DFT results

Q: What does SevenNet-l3i5 (machine-learned potential) give for Zr₄C₂SbS (P6̄m2)?
A: The volume is 17.0 A^3/atom.

Task: estimate the DFT-HSE06 result for LiAu₂Al (Fm3̄m).
Answer: ΔH_f -0.56 eV atom⁻¹

Task: estimate the PBEsol+DMFT result for MoNi₇ (Fm3̄m) (-4.5% biaxial strain in the (001) plane, other dimensions held).
Answer: calculated bandgap energy 0.00 eV

Q: What does DFT-PBEsol give for CrRh₅ (P4/mmm) (+2.4% uniaxial strain along [100], other dimensions held)?
A: The density of electronic states g(E) within roughly 0.2 eV on either side of the Fermi level is 1.181 states/eV per atom, the ΔE vs. the undeformed cell is 11.97 meV per atom and the stress along the uniaxial loading direction (positive for tension) is 11.86 GPa.

Task: estimate the WC result for Hg₈Ge (I4/mmm).
Answer: calculated bandgap energy 0.00 eV

Task: estimate the DFT-r2SCAN result for CdZn3S2Te2 (R3m).
Answer: ΔH_f -0.65 eV atom⁻¹

Task: estimate the SevenNet-0 (machine-learned potential) result for CaNi₃CuB (P6/mmm) (remark: without LO-TO splitting).
Answer: highest Γ-point phonon frequency 628 cm^-1

Q: What does SevenNet-0 (machine-learned potential) give for Hf₂FeCoNi₂GaAl (Pmm2)?
A: The VRH shear modulus G is 28.56 GPa, the modulus of elasticity (Hill average) is 80.88 GPa, the polycrystalline Poisson's ratio ν (Hill average) is 0.416, the polycrystalline longitudinal elastic wave velocity v_l is 4.392 km/s, the transverse sound velocity v_t of the polycrystalline aggregate is 1.664 km/s and the Debye temperature from elastic wave velocities is 234.3 K.

Task: estimate the DFT-PBEsol result for karrooite (MgTi2O5) (Cmcm) (+5.4% shear strain between [010] and [100]) (remark: doubtful).
Answer: electron effective mass m* 1.76 m_0

Q: What does DFT-HSE06 give for half-Heusler ZrPtPb?
A: The ΔH_f is -0.96 eV atom⁻¹.

Q: What does HSE06+D3(BJ) give for ordered In₀.₅Ga₀.₅Se₀.₅Te₀.₅ (R3m)?
A: The volume is 28.4 A^3/atom.

Q: What does DFT-PBEsol give for Sc₄Bi₂PSe (P4/mmm)?
A: The bulk modulus is 78 GPa.

Q: What does DFT-PBEsol give for ordered Pb₂CdSe₁.₅Te₁.₅ (Cm) (at 1.5 GPa)?
A: The volume is 27.9 A^3/atom.

Task: estimate the DFT-HSE06 result for Ba4TeSI2 (P-1) (remark: doubtful: it includes the strain energy of another functional's geometry).
Answer: total-energy difference E − E(ordered P2/m) 21.98 meV per atom

Q: What does SCAN give for KAgH3 (I4/mmm)?
A: The calculated direct band gap is 0.572 eV.

Q: What does DFT-r2SCAN give for PbSn₂MgTe₄ (Pmm2)?
A: The volume is 31.7 A^3/atom.

Task: estimate the HISS result for ZrPd₅Ga (P4/mmm) (+2% uniaxial strain along [001]).
Answer: density of electronic states g(E) within roughly 0.2 eV on either side of the Fermi level 0.138 states/eV per atom, ΔE vs. the undeformed cell 3.159 meV per atom and stress along the uniaxial loading direction (positive for tension) 2.988 GPa

Task: estimate the WC result for BaTeH₆ (C2).
Answer: ΔH_f 0.07 eV atom⁻¹

Task: estimate the GAM result for rock-salt GaP.
Answer: density of electronic states g(E) within roughly 0.2 eV on either side of the Fermi level 0.556 states/eV per atom, mean Fermi speed 7.131 10⁵ m/s, VRH shear modulus G 31.61 GPa, modulus of elasticity (Hill average) 82.74 GPa, elastic stiffness coefficient c11 124.5 GPa and elastic stiffness coefficient c12 45.94 GPa
In the lab, GaP (F-43m) shows a shear modulus of 56.5 GPa. In the lab, GaP (zincblende, F-43m) shows a Young's modulus of 142.9 GPa (isotropic polycrystal average).

Task: estimate the PET-OMat-S (machine-learned potential) result for Sr2CaIrS6 (P21/c).
Answer: ΔH_f -1.21 eV atom⁻¹

Task: estimate the LAK result for CTe₂ (Pa3̄).
Answer: calculated bandgap energy 0.00 eV

Task: estimate the DFT-PBEsol result for ordered Mg₀.₅Zn₀.₅O (C2/m).
Answer: shortest distance between zinc and a neighbouring atom 2.123 angstrom

Task: estimate the MGGAC result for SiF4 (C2/c) (remark: doubtful).
Answer: orientationally averaged effective hole mass (harmonic average) 6.885 m_0

Task: estimate the DFT-r2SCAN result for Ca₂BiI (R3̄m).
Answer: orientationally averaged effective hole mass (harmonic average) 0.431 m_0, VRH shear modulus G 14.79 GPa, modulus of elasticity (Hill average) 37.26 GPa, elastic stiffness coefficient c11 51.37 GPa and elastic stiffness coefficient c12 17.45 GPa

Task: estimate the rVV10 result for RnF₃ (P2₁/c) (remark: doubtful).
Answer: orientationally averaged effective hole mass (harmonic average) 4.611 m_0

Q: What does DFT-PBEsol give for Sc4CoZnAlGa (R3m)?
A: The ΔH_f is -0.46 eV atom⁻¹.

Task: estimate the DFT-r2SCAN result for ZrCoZn₅ (P4/mmm) (-1.6% biaxial strain in the (001) plane).
Answer: a-axis length 4.115 angstrom, length of lattice vector c 6.390 angstrom, volumetric mass density 7.321 g/cm³, average nearest-neighbor distance ⟨d_NN⟩ 2.533 angstrom, minimum first-shell distance around Co 2.421 angstrom and maximum distance from Co to its first-shell neighbors 2.421 angstrom

Q: What does SOGGA11 give for ScIn₂SiSe₂ (C2/c) (at 1 GPa)?
A: The volume is 23.0 A^3/atom.

Q: What does DFT-r2SCAN give for ordered ZnS₀.₄Se₀.₄Te₀.₂ (C2/m)?
A: The density of electronic states g(E) within roughly 0.2 eV on either side of the Fermi level is 0.095 states/eV per atom.

Q: What does DFT-r2SCAN give for CaAgTeI (R3̄m)?
A: The calculated direct band gap is 2.407 eV.

Task: estimate the AM05 result for Fe₃PdPtNi₇ (Pmmm).
Answer: calculated bandgap energy 0.00 eV

Task: estimate the PET-OMAD-S (machine-learned potential) result for BaAlGeH (P3m1) (+0.5% uniaxial strain along [0001]).
Answer: volume 20.8 A^3/atom
Experimentally, unstrained BaAlGeH (P3m1) has a volume of 21.32 Å³/atom (300 K, diffraction).